With B3PW91, we obtain for Cd₃HgS₃Se (Pm) (-1.5% [001] uniaxial strain) a calculated minimum direct energy gap of 1.642 eV.
With r²SCAN+D3(BJ), we obtain for Al3PAs2 (P3m1) (at 4 GPa) a volume of 20.9 Å³/atom.
With GW (G0W0@PBE), we obtain for GaBP2 (P-4m2) a calculated band-gap energy of 1.10 eV.
With SevenNet-l3i5 (machine-learned potential), we obtain for NbReB (Fmmm) an E_form of -0.43 eV per atom.
With PBE+D3(BJ), we obtain for a sheet of Ga2SeS (remark: doubtful) a valence band maximum below the vacuum level of 5.96 eV.
Calculations on gallium telluride (P6₃mc) with PBE+D3(BJ) yield a volume of 29.9 Å³/atom. When GaTe (C2/m) is measured, the volume is 29.94 Å³/atom (diffraction).
With SevenNet-0 (machine-learned potential), we obtain for half-Heusler ScNiBi (F-43m) (-2.4% biaxial strain in the (001) plane, other dimensions held) (remark: without LO-TO splitting) a highest phonon wavenumber at q = 0 (without LO–TO splitting) of 200 cm^-1.
With vdW-DF-cx, we obtain for AlB₃N₃P (Pmm2) a mh* (harmonic average over directions) of 0.475 m_e.
With DFT-PBEsol, we obtain for ordered In₁.₅Ga₀.₅O₃ (R3) ((112̄0)-plane biaxial strain: +2.4%, cell clamped out of plane) an average distance from each atom to its closest neighbor of 2.077 Å, a minimum distance from In to its nearest neighbors of 2.129 Å and a longest In–neighbour distance in the first coordination sphere of 2.340 Å.
Calculations on BaCaTi₂O₆ (Pmm2) with DFT-r2SCAN (remark: doubtful: it includes the strain energy of another functional's geometry) yield an E_form of -3.42 eV per atom.
Calculations on AuAgCd₂ (Fm3̄m) (at the lattice parameters of AuAgZn₂) with DFT-PBEsol yield a lowest optical-branch frequency at the BZ center (negative for an imaginary mode) of 144.4 cm^-1.
Calculations on L11 PtPd with DFT-PBE (remark: doubtful) yield an average DOS within approximately ±0.4 eV of the Fermi level of 1.625 states/eV per atom.
Calculations on zinc-blende gallium arsenide (sheared by +3% between the [110] and [001] axes) with GFN1-xTB (tight binding) (remark: without LO-TO splitting) yield a highest phonon wavenumber at q = 0 (without LO–TO splitting) of 219 cm^-1. In experiments on unstrained GaAs (F-43m), the highest zone-centre phonon is 269.1 cm⁻¹ (polycrystal, 295 K, micro-Raman).
Calculations on SnGe₃HfSiN₈ (Pm) (+1.5% [100] uniaxial strain) with MACE-MPA-0 (machine-learned potential) yield a volume of 13.8 Å³/atom.
With DFT-PBEsol, we obtain for A15 Ta₃Au (+0.75% equibiaxial strain in (001)) a volume of 17.5 Å³/atom. In experiments on unstrained Ta3Au (Pm-3n), the volume is 17.78 Å³/atom (diffraction).
Calculations on an isolated sheet of molybdenum ditelluride (+1% in-plane biaxial strain) with LAK yield an E_vac − E_CBM of 3.94 eV.
Calculations on Hf₂SeSCl₄ (P4/mmm) with PET-MAD-S 1.6 (machine-learned potential) yield an incompressibility of 58 GPa.
With PET-OMAD-S (machine-learned potential), we obtain for ordered Sn₀.₁₂₅Si₀.₈₇₅ (P4̄3m) a volume of 21.6 Å³/atom.
Calculations on Hf₂Ti₃VN₆ (Cm) (+1% [001] uniaxial strain) with PET-OMAD-S (machine-learned potential) yield a volume of 10.0 Å³/atom.
With DFT-PBEsol, we obtain for HfZrTi2Ge4Si4 (C2) (-2.4% uniaxial strain along [100]) a lattice constant a of 8.628 Å, a length of lattice vector b of 8.572 Å, a c-axis length of 5.039 Å, a calculated density of 6.847 g/cm^3, an average distance from each atom to its closest neighbor of 2.586 Å and a minimum distance from Hf to its nearest neighbors of 2.602 Å.
With WC, we obtain for barium manganate(V) (R3̄m) (+1.5% [0001] uniaxial strain) a highest spin moment of any atom of 1.548 μ_B.
With GW (G0W0@PBEsol), we obtain for ordered PbS₀.₅Se₀.₅ (R3̄m) (+1.5% equibiaxial strain in (0001)) a calculated minimum direct energy gap of 0.852 eV. In experiments on unstrained PbS0.5Se0.5 (alloy, Fm-3m), the band gap is 0.33 eV (300 K).
With LAK, we obtain for cubic perovskite lead hafnate a CBM effective mass of 0.30 m_e.
With PBE0@PBE, we obtain for c-zirconia a calculated band-gap energy of 6.04 eV. Measurements on it find a band gap of 5.8 eV (cubic fluorite, indirect).
With MACE-MPA-0 (machine-learned potential), we obtain for LiGaS2 (P3m1) a lowest optical-branch frequency at the BZ center (negative for an imaginary mode) of 82.17 cm^-1.
Calculations on V₂WMoSe₈ (P6̄m2) with rev-vdW-DF2 yield an E_form of -0.67 eV per atom.
Calculations on HfZr₂TiO₈ (I4̄2m) with DFT-r2SCAN yield a calculated minimum direct energy gap of 4.063 eV.
With CHGNet 0.3.0 (machine-learned potential), we obtain for Cr2O3 (R-3c) (-3% biaxial strain in the (0001) plane) a strain energy of 15.00 meV/atom and an avg. in-plane stress (+ = tension) of -7.788 GPa.
With DFT-PBEsol, we obtain for SrAl₄ (I4/mmm) an average DOS within approximately ±0.2 eV of the Fermi level of 0.261 states/eV per atom.
With MACE-MPA-0 (machine-learned potential), we obtain for Zn₃P₂O₈ (C2/c) (+1.2% [001] uniaxial strain) a volume of 13.9 Å³/atom. As measured, unstrained Zn3P2O8 (C2/c) has a volume of 12.80 Å³/atom (diffraction).
Calculations on InTaN₂O (C2/m) (at 3 GPa) with DFT-PBEsol yield a mh* (harmonic average over directions) of 0.374 m_e.
Calculations on B2 ScCu with DFT-r2SCAN yield a volume of 17.0 Å³/atom. In the lab, it shows a volume of 17.26 Å³/atom (diffraction).